Simulation summary

Q: What does DFT (PBE) give for hexagonal tin phosphide SnP (P63/mmc) (initial structure: wurtzite) (remark: doubtful)?
A: The near-Fermi-level density of states (DOS, window half-width ≈ 0.2 eV) is 0.193 states/eV per atom and the relative total energy (I4mm phase taken as zero) is 52.57 meV atom⁻¹.

Task: estimate the DFT (LDA) result for cubic tin germanide SnGe7 (P-43m) (remark: doubtful).
Answer: near-Fermi-level density of states (DOS, window half-width ≈ 0.2 eV) 0.037 states/eV per atom

Task: estimate the vdW-DF2 result for MoVS3Se (P3m1) (-0.75% uniaxial strain along [1-100]).
Answer: near-Fermi-level density of states (DOS, window half-width ≈ 0.2 eV) 0.179 states/eV per atom, spin polarization P close to the Fermi level -47.25 % and maximum site-projected spin moment 0.921 Bohr magnetons

Task: estimate the PBEsol+D3(BJ) result for AgGaSeTe (Cm).
Answer: near-Fermi-level density of states (DOS, window half-width ≈ 0.2 eV) 0.425 states/eV per atom and Fermi-surface average of v_F 6.477 10⁵ m/s

Task: estimate the rSCAN result for tetragonal Sc2PBr (P4/mmm) (at 4 GPa).
Answer: near-Fermi-level density of states (DOS, window half-width ≈ 0.2 eV) 1.112 states/eV per atom and Fermi-surface average of v_F 2.796 10⁵ m/s

Task: estimate the DFT (PBEsol) result for Sb2S5 (C2/m).
Answer: near-Fermi-level density of states (DOS, window half-width ≈ 0.2 eV) 0.293 states/eV per atom

Task: estimate the revPBE result for orthorhombic tungsten vanadium carbide WVC2 (Pmm2).
Answer: near-Fermi-level density of states (DOS, window half-width ≈ 0.2 eV) 0.766 states/eV per atom and Fermi-surface average of v_F 2.848 10⁵ m/s

Task: estimate the DFT (LDA) result for tetragonal SrRuO3 (I4/mcm) (uniaxially strained by -1.2% along [110]).
Answer: near-Fermi-level density of states (DOS, window half-width ≈ 0.2 eV) 0.771 states/eV per atom, spin polarization P close to the Fermi level -10.03 %, maximum site-projected spin moment 0.662 Bohr magnetons, E_strained − E_unstrained 0.918 meV atom⁻¹ and axial stress under uniaxial loading (tensile positive) -2.557 GPa
As measured, SrRuO3 (Pnma) has an ordered moment of 1.4 μB (for Ru, at a low temperature, by neutron diffraction, on a powder).

Task: estimate the WC result for orthorhombic Re-Fe-Co-Ni compound ReFeCoNi (Pmmm) (remark: not the ground state).
Answer: near-Fermi-level density of states (DOS, window half-width ≈ 0.2 eV) 1.356 states/eV per atom, Fermi-surface average of v_F 2.288 10⁵ m/s, spin polarization P close to the Fermi level 7.04 % and maximum site-projected spin moment 0.811 Bohr magnetons

Q: What does DFT (PBEsol) give for monoclinic In2B2P3As (Pm)?
A: The near-Fermi-level density of states (DOS, window half-width ≈ 0.2 eV) is 0.190 states/eV per atom.

Task: estimate the DFT (PBEsol) result for orthorhombic indium gallium sulfide In2GaS3 (Immm) (+1.5% isotropic strain within the (001) plane).
Answer: near-Fermi-level density of states (DOS, window half-width ≈ 0.2 eV) 0.312 states/eV per atom

Q: What does WC give for hexagonal titanium molybdenum nitride TiMoN2 (P63/mmc) (at 16 GPa)?
A: The near-Fermi-level density of states (DOS, window half-width ≈ 0.2 eV) is 0.579 states/eV per atom.